Computed values

compound; symmetry; functional; remark; highest zone-center phonon [cm-1]; observed
sodium iodide (NaI); Fm-3m; r2SCAN+D3; without LO-TO splitting; 126; NaI (Fm-3m): highest zone-centre phonon = 115 cm⁻¹ (film, far-infrared transmission)
rock-salt europium sulfide; Fm-3m; PBE; without LO-TO splitting; 196; zone-centre TO phonon = 186.5 cm⁻¹ (cubic, 2 K, IR measurement)
AlC3Ta4; P6_3/mmc; BEEF-vdW; without LO-TO splitting; 668; highest zone-centre phonon = 685 cm⁻¹ (α, highest Raman-active mode, E1g, Raman spectroscopy)
cubic boron arsenide; F-43m; r2SCAN-L; without LO-TO splitting; 680; highest zone-centre phonon = 698 cm⁻¹ (zinc blende, single crystal, 294 K, Raman spectroscopy)